compound & symmetry & case & theory & remark & result & expt. \\
\hline
CoScP & Pnma, no. 62 & - & r2SCAN & - & density of states within about 0.4 eV of the Fermi level 0.661 states/eV per atom & - \\
manganese diboride & P6/mmm, no. 191 & neutral antisite manganese on the boron sublattice, 24-atom supercell & PBEsol & - & density of states within about 0.4 eV of the Fermi level 0.485 states/eV per atom; spin polarisation near the Fermi level 1.58 %; net spin moment of the cell 3.58 μB; largest spin moment on one atom 1.920 μB & - \\
Al7Ag & R-3m, no. 166 & indium substituting for aluminum (site 1 of 4), 1-in-28 replacement & LDA & - & density of states within about 0.4 eV of the Fermi level 0.357 states/eV per atom & - \\
Mn2Nb & P63/mmc, no. 194 & - & HSE06 & - & density of states within about 0.4 eV of the Fermi level 0.864 states/eV per atom & - \\
CoRhMg2Sb2 & C2/c, no. 15 & iron substituting for rhodium, 1-in-4 replacement & r2SCAN & - & density of states within about 0.4 eV of the Fermi level 0.487 states/eV per atom; spin polarisation near the Fermi level -10.97 %; net spin moment of the cell 6.982 μB; largest spin moment on one atom 2.434 μB & - \\
Sc2CS & P63/mmc, no. 194 & - & r2SCAN+SOC & - & density of states within about 0.4 eV of the Fermi level 0.049 states/eV per atom & - \\
HfFePd6 & P4/mmm & neutral Pd-on-Hf antisite, 32-atom cell & PBEsol & - & density of states within about 0.4 eV of the Fermi level 0.846 states/eV per atom; spin polarisation near the Fermi level -20.26 %; net spin moment of the cell 16.48 μB; largest spin moment on one atom 3.294 μB & - \\
MnAl & Pm-3m & Ni substituting for Mn, 1 in 16 & PBEsol & - & density of states within about 0.4 eV of the Fermi level 0.930 states/eV per atom; spin polarisation near the Fermi level -70.71 %; net spin moment of the cell 26.99 μB; largest spin moment on one atom 2.071 μB & - \\
Ti2ZrHfAs2 & I4mm, no. 107 & neutral antisite arsenic on the zirconium sublattice, 30-atom supercell & r2SCAN+SOC & - & density of states within about 0.4 eV of the Fermi level 0.553 states/eV per atom & - \\
Pd4Se2Te5S & P1, no. 1 & - & MS-PBEl & - & density of states within about 0.4 eV of the Fermi level 0.589 states/eV per atom & - \\
Sc6As3PS2 & C2/m & neutral P-on-As antisite (site 1 of 2), 36-atom cell & r2SCAN & - & density of states within about 0.4 eV of the Fermi level 0.298 states/eV per atom & - \\
Sn3Ru2Ti3 & P-62m, no. 189 & neutral antisite tin on the ruthenium sublattice, 24-atom supercell & HSE06 & - & density of states within about 0.4 eV of the Fermi level 0.449 states/eV per atom & - \\
Al3RuSc2 & P63/mmc, no. 194 & cadmium substituting for aluminum, 5.56% Cd substitution & PBEsol & doubtful: the average over energy may be far from the value at the Fermi level itself, and can even change the other way & density of states within about 0.4 eV of the Fermi level 0.648 states/eV per atom & - \\
Mn6Al11Tl & P-1 & far pair & LDA & not the ground state & density of states within about 0.4 eV of the Fermi level 0.548 states/eV per atom; spin polarisation near the Fermi level -34.40 %; net spin moment of the cell 25.86 μB; largest spin moment on one atom 2.537 μB & - \\
L10 iron platinum & - & - & rSCAN & - & density of states within about 0.4 eV of the Fermi level 0.628 states/eV per atom; spin polarisation near the Fermi level -56.07 %; largest spin moment on one atom 3.229 μB & ordered moment = 2.8 μB (for Fe, by neutron diffraction, on a bulk sample) \\
AlHf3N2 & P63/mmc, no. 194 & - & r2SCAN+D3(BJ)-ATM & - & density of states within about 0.4 eV of the Fermi level 0.336 states/eV per atom & - \\
Al3Nb2Hf4C3 & C2/c, no. 15 & - & OFR2 & - & density of states within about 0.4 eV of the Fermi level 0.350 states/eV per atom & - \\
Ru12Sc2P7 & P-6, no. 174 & chlorine substituting for phosphorus (7-fold site), 1-in-14 replacement & HSE06 & - & density of states within about 0.4 eV of the Fermi level 0.231 states/eV per atom & - \\
Mn3Ge2 & R-3m, no. 166 & - & SCAN+rVV10 & - & density of states within about 0.4 eV of the Fermi level 0.575 states/eV per atom; spin polarisation near the Fermi level -45.46 %; largest spin moment on one atom 2.756 μB & - \\
CoFe5Ge6 & P2/m, no. 10 & neutral iron vacancy (site 2 of 4), 24-atom supercell & HSE06 & - & density of states within about 0.4 eV of the Fermi level 0.316 states/eV per atom; spin polarisation near the Fermi level -2.60 %; net spin moment of the cell 26.08 μB; largest spin moment on one atom 2.980 μB & - \\
NiCoSi4 & Pmmn, no. 59 & - & r2SCAN & - & density of states within about 0.4 eV of the Fermi level 0.182 states/eV per atom & - \\
1T-silicon ditelluride & - & - & mTASK & - & density of states within about 0.4 eV of the Fermi level 0.254 states/eV per atom & - \\
RhAg2Zn3 & P4/mmm & - & HSE03 & - & density of states within about 0.4 eV of the Fermi level 0.215 states/eV per atom & - \\
iron pyroborate & P-1, no. 2 & neutral antisite iron on the boron sublattice (site 1 of 2), 36-atom supercell & SOGGA11 & - & density of states within about 0.4 eV of the Fermi level 0.386 states/eV per atom; spin polarisation near the Fermi level -75.78 %; net spin moment of the cell 36.99 μB; largest spin moment on one atom 3.791 μB & - \\
Cu3AsS4 & P-43m, no. 215 & magnesium substituting for arsenic, 1-in-4 replacement & vdW-DF-cx & - & density of states within about 0.4 eV of the Fermi level 0.458 states/eV per atom & - \\
Ni5GaSe8 & I-4m2 & N substituting for Se (next to 1 Ga and 3 Ni), 1 in 16 & HSE06 & - & density of states within about 0.4 eV of the Fermi level 0.385 states/eV per atom & - \\
Pd5PtLa8 & I-4, no. 82 & nickel substituting for palladium (site 1 of 2), 1-in-10 replacement & PBEsol & - & density of states within about 0.4 eV of the Fermi level 0.983 states/eV per atom & - \\
Ca5InGa2 & Fmmm & - & HSE06 & - & density of states within about 0.4 eV of the Fermi level 0.539 states/eV per atom & - \\
RuV5Ge2 & P-4m2, no. 115 & iron substituting for ruthenium, 1-in-4 replacement & PBEsol & - & density of states within about 0.4 eV of the Fermi level 0.637 states/eV per atom & - \\
InZrSb2 & Amm2, no. 38 & neutral antisite indium on the zirconium sublattice, 24-atom supercell & PBEsol & - & density of states within about 0.4 eV of the Fermi level 0.449 states/eV per atom & - \\
NiCo3 & I4/mmm, no. 139 & - & r2SCAN & - & density of states within about 0.4 eV of the Fermi level 0.817 states/eV per atom; spin polarisation near the Fermi level -68.15 %; largest spin moment on one atom 1.975 μB & - \\
AuPdRhZr & Pmmm, no. 47 & neutral gold vacancy, 32-atom supercell & HSE12s & doubtful: the average over energy may be far from the value at the Fermi level itself, and can even change the other way & density of states within about 0.4 eV of the Fermi level 0.110 states/eV per atom & - \\